Simulation summary

Crystal & Symmetry & Case & Theory & Remark & E$_{form}$ [eV atom⁻¹] & experimental value \\
\hline
LaFeGa5 & P4/mmm & - & PET-OMat-S (machine-learned potential) & not the ground state & -0.4 & - \\
Cu$_6$TaTi$_2$ & P6/mmm, no. 191 & - & PET-MAD-S 1.6 (machine-learned potential) & - & -0.1 & - \\
Co$_7$Fe & Fm-3m, no. 225 & - & PET-OMat-S (machine-learned potential) & - & 0.0 & - \\
Al$_4$As$_5$In$_2$Sb & P3m1, no. 156 & - & PBEsol & - & -0.3 & - \\
F$_6$IrNa & R-3m, no. 166 & - & SevenNet-0 (machine-learned potential) & - & -1.8 & - \\
BTO (BaTiO$_3$) & I4/m, no. 87 & - & PBEsol & - & -3.1 & BaTiO3 (P4mm): formation enthalpy = -1653 kJ/mol (298 K) \\
Al$_2$Cu$_4$Ir & R-3m, no. 166 & - & r2SCAN & doubtful: it includes the strain energy of another functional's geometry & -0.2 & - \\
Nb$_5$NiPtTi & Pmm2, no. 25 & - & r²SCAN+rVV10 & doubtful: it includes the strain energy of another functional's geometry & -0.3 & - \\
CdSn$_2$Te$_3$ & I4/mmm, no. 139 & - & MACE-MPA-0 (machine-learned potential) & - & -0.3 & - \\
Al$_3$Ni$_2$Ru$_4$Ti$_3$ & P3m1, no. 156 & - & PBEsol & - & -0.7 & - \\
As$_2$PSc$_4$Se & P4/mmm, no. 123 & - & PET-OMat-S (machine-learned potential) & - & -1.5 & - \\
GeILaZn & R-3m, no. 166 & - & rev-vdW-DF2 & - & -1.0 & - \\
Br$_6$CsI & P-1, no. 2 & started as P-1 & TM & - & -0.8 & - \\
SnTe$_3$ & P4/mmm, no. 123 & - & r2SCAN & - & -0.1 & - \\
Lu$_2$MgS$_3$ & P-3m1, no. 164 & - & HSE06 & - & -1.8 & - \\
Co$_3$IrSi$_4$Zr$_2$ & P-4m2, no. 115 & - & PET-OMat-S (machine-learned potential) & - & -0.8 & - \\
GaSiTa$_6$ & P-6m2, no. 187 & - & PET-OMAD-S (machine-learned potential) & - & -0.1 & - \\
CuLi$_2$PS$_4$ & I-42m, no. 121 & - & PBEsol & - & -0.7 & - \\
Sc6In2ON & P4/mmm & - & BLYP & - & -1.4 & - \\
rubidium tetrachloroaurate (RbAuCl$_4$) & P2$_1$/c, no. 14 & - & LDA & - & -1.1 & RbAuCl4 (C2/c): formation enthalpy = -1.06 eV/atom (isoperibol solution calorimetry) \\
CrMo$_2$N$_5$W$_2$ & P3m1, no. 156 & - & PBEsol & - & -0.5 & - \\
Cu$_2$V & Immm, no. 71 & - & PET-OMat-S (machine-learned potential) & - & 0.1 & - \\
AsBiPd$_{12}$Y$_2$ & I4/mmm, no. 139 & - & PBEsol & - & -0.5 & - \\
LaSi$_2$Zn$_2$ & P4/mmm, no. 123 & - & PET-OMAD-S (machine-learned potential) & - & -0.4 & - \\